{"compound": "β-quartz SiO2", "measured": "volume = 13.23 Å³/atom (diffraction)", "method": "PET-MAD-S 1.6 (machine-learned potential)", "average volume per atom [Å³ per atom]": 14}
{"compound": "rhombohedral ZrSi4C3Ge2", "space_group": "R3m", "system": "at 8 GPa", "method": "PET-OMat-S (machine-learned potential)", "average volume per atom [Å³ per atom]": 14}
{"compound": "ZrTiN2", "space_group": "P-6m2", "method": "r2SCAN", "average volume per atom [Å³ per atom]": 11}
{"compound": "YLiS2O8", "space_group": "Amm2", "system": "at 10 GPa", "method": "PET-OMat-S+D3(BJ) (machine-learned potential)", "average volume per atom [Å³ per atom]": 11}
{"compound": "cubic YOs4P12", "space_group": "Im-3", "method": "MACE-MPA-0 (machine-learned potential)", "average volume per atom [Å³ per atom]": 16}
{"compound": "tetragonal In7As6Sb", "space_group": "I-4m2", "method": "PET-OMAD-S (machine-learned potential)", "average volume per atom [Å³ per atom]": 29}
{"compound": "monoclinic HfTi2TaSi8", "space_group": "Pm", "method": "PET-OMAD-S (machine-learned potential)", "average volume per atom [Å³ per atom]": 15}
{"compound": "orthorhombic CoCuSi2", "space_group": "Pmc21", "method": "PET-OMAD-S (machine-learned potential)", "average volume per atom [Å³ per atom]": 12}
{"compound": "cubic Si4GeC3", "space_group": "P-43m", "system": "-1% uniaxial strain along [111]", "method": "PBE", "average volume per atom [Å³ per atom]": 13}
{"compound": "monoclinic ZnSnO2", "space_group": "Pm", "system": "at 8 GPa", "method": "MACE-MPA-0 (machine-learned potential)", "average volume per atom [Å³ per atom]": 14}
{"compound": "GeSiO4", "space_group": "I41md", "system": "+1% biaxial strain in the (001) plane", "method": "PBEsol", "average volume per atom [Å³ per atom]": 9}
{"compound": "Li2O", "space_group": "Fm-3m", "measured": "volume = 8.19 Å³/atom (diffraction)", "method": "SevenNet-l3i5 (machine-learned potential)", "average volume per atom [Å³ per atom]": 8}
{"compound": "monoclinic NbTiSi4", "space_group": "C2/m", "method": "PBEsol", "average volume per atom [Å³ per atom]": 14}
{"compound": "galena (PbS)", "space_group": "Fm-3m", "measured": "volume = 25.98 Å³/atom (200 K, diffraction)", "method": "PBE", "average volume per atom [Å³ per atom]": 27}
{"compound": "fcc Cu", "measured": "volume = 11.81 Å³/atom (diffraction)", "method": "PBEsol", "average volume per atom [Å³ per atom]": 11}
{"compound": "monoclinic CuZr", "space_group": "Cm", "method": "PBEsol", "average volume per atom [Å³ per atom]": 17}
{"compound": "Cu2SiP2", "space_group": "Pmmm", "system": "at 20 GPa", "method": "r2SCAN", "average volume per atom [Å³ per atom]": 13}
{"compound": "GeSi6", "space_group": "R3m", "method": "MACE-MPA-0 (machine-learned potential)", "average volume per atom [Å³ per atom]": 21}
{"compound": "rhombohedral Fe3Co", "space_group": "R-3m", "method": "PET-OMat-S (machine-learned potential)", "average volume per atom [Å³ per atom]": 11}
{"compound": "In3GaS6", "space_group": "R3", "method": "vdW-DF-cx", "average volume per atom [Å³ per atom]": 22}
{"compound": "cubic GeTe", "space_group": "F-43m", "measured": "GeTe (Fm-3m): volume = 27.27 Å³/atom (diffraction)", "method": "PBEsol", "average volume per atom [Å³ per atom]": 38}
{"compound": "EuY2ReC7", "space_group": "Cmcm", "method": "PBE+U", "average volume per atom [Å³ per atom]": 13}
{"compound": "tetragonal Sc2O2Se", "space_group": "I4/mmm", "method": "SevenNet-0 (machine-learned potential)", "average volume per atom [Å³ per atom]": 15}
{"compound": "SC16 GaAs", "system": "at 1 GPa", "measured": "GaAs (F-43m) at ambient pressure: volume = 22.59 Å³/atom (diffraction)", "method": "GFN1-xTB (tight binding)", "average volume per atom [Å³ per atom]": 22}